First-principles data

Compound & Symmetry & Case & measured & Method & Result \\
\hline
rhombohedral YIn$_3$GaN$_5$ & R3m & - & - & PET-OMat-S (machine-learned potential) & volume 15.7 Å³/atom \\
monoclinic SrCa$_3$N$_2$Br$_2$ & Pm & - & - & PET-OMAD-S (machine-learned potential) & shear modulus (Hill average) 35.70 GPa; Young's modulus (Hill average) 88.13 GPa; highest zone-centre vibration of the computed cell 435.5 cm⁻¹; energy of mixing from Sr2NBr and Ca2NBr in the R-3m structure 11.35 meV/atom; Poisson's ratio (Hill average) 0.234; longitudinal speed of sound in a polycrystal 5.105 km/s \\
RbK3Na2P2 & P3m1 & on the lattice of RbK3Na2As2 & - & WC & computed smallest direct gap 0.217 eV \\
monoclinic Ba$_3$SrC$_8$ & C2 & [100], [010] shear strain component = +3.6% & - & r2SCAN+SOC & computed smallest direct gap 2.652 eV \\
Sc2IrAg & Fm-3m & on the lattice of Sc2IrCu & - & GGA-PBEsol & phonon-limited resistivity at 300 K 11.0 μΩ cm \\
orthorhombic Zn$_5$S$_2$Se$_3$ & Imm2 & -1.2% strain applied along the [010] axis & ZnS0.4Se0.6 (alloy, F-43m): band gap 2.83 eV (film, optical transmittance) & r2SCAN50 & computed smallest direct gap 5.326 eV \\
LaAu2ZnAl2 & P-3m1 & - & - & OFR2 & density of states within about 0.2 eV of the Fermi level 0.504 states/eV per atom \\
NaAuSnSe2 & P2/c & - & - & revTPSS & computed band gap 0.54 eV \\